| formula | symmetry | system | lab value | functional | remark | result |
|---|---|---|---|---|---|---|
| HfPt2S6 | P-31m | 2D sheet, number of layers: 1 | - | r2SCAN+D3(BJ) | - | direction-averaged hole mass m_h (harmonic mean) 2.190 m0 |
| CoNiGeSi | Pmm2 | - | - | PET-OMat-S (machine-learned potential) | doubtful: it relaxed to a cell whose proportions differ from the given one's by over 8% | average volume per atom 12.3 A^3/atom |
| KTlI2 | P4/mmm | (110) facet, 6.1 Å slab | - | PET-OMat-S (machine-learned potential) | - | surface energy σ 0.08 J/m² |
| rock-salt HfN | Fm-3m | S substituting for N, 1 in 16 | - | LDA | - | N(E) within ~0.4 eV of E_F 0.299 states/eV per atom |
| corundum-type diindium trioxide | - | Ge atom occupying an In lattice site (GeIn), 1 of 12 replaced | - | r2SCAN | - | lattice parameter along the a axis 5.494 Å; c 14.53 Å; average distance from the dopant site to its 6 nearest neighbors 1.974 Å; per-atom volume change ΔV/V_0 -1.271 % |
| w-BN | P63mc | (10-10) surface, 6.6 Å film | BN (cubic, F-43m): electron affinity -0.3 eV | PBE | - | electron affinity χ 1.27 eV |
| rock-salt ZnTe | Fm-3m | - | ZnTe (zincblende, F-43m): density 5.7 g/cm³ | r2SCAN | - | lattice parameter along the a axis 5.727 Å; ρ 6.824 g cm⁻³; nearest-neighbor distance averaged over all atoms 2.863 Å; average distance from Zn to its 6 nearest neighbors 2.863 Å |
| HfZrSnSe6 | P3m1 | As atom occupying a Se lattice site (AsSe) (site 1 of 6), 1 of 24 replaced | - | PBE+D3(BJ) | - | maximum local spin moment 0.137 μ_B |
| Cu3Au-type Pt3Mn | - | (111) facet, 11.3 Å slab | - | r2SCAN | - | N(E) within ~0.2 eV of E_F 0.761 states/eV per atom; spin polarization around the Fermi energy 14.74 %; maximum local spin moment 4.248 μ_B |
| C49 zirconium disilicide | - | Ge atom occupying a Si lattice site (GeSi) (next to 4 Si and 4 Zr), 25% Ge doping | - | r2SCAN+rVV10 | - | N(E) within ~0.4 eV of E_F 0.238 states/eV per atom |
| manganous sulfide | Fm-3m | - | ordered moment 4.54 μB (for Mn, at 4.2 K, by neutron diffraction) | HSE06 | not the ground state | maximum local spin moment 4.486 μ_B |
| Fe3Pt | - | (111)-oriented film, roughly 9 Å in thickness, outermost Fe sites occupied by Ni | - | PBE | doubtful | spin polarization around the Fermi energy -71.70 % |
| TiNbRu2 | P4/mmm | (110) surface, 8.6 Å film | - | PBE | doubtful | N(E) within ~0.2 eV of E_F 0.768 states/eV per atom |
| Hf2SiAs3 | P-4m2 | - | - | r2SCAN | - | N(E) within ~0.4 eV of E_F 0.277 states/eV per atom |
| NbMoS2Se2 | - | 2D sheet | - | PBE | doubtful | N(E) within ~0.4 eV of E_F 0.502 states/eV per atom |
| vanadium(III) nitride | P63mc | - | VN (Fm-3m): volume 8.82 Å³/atom (293 K, diffraction) | BLYP | - | average volume per atom 11.2 A^3/atom |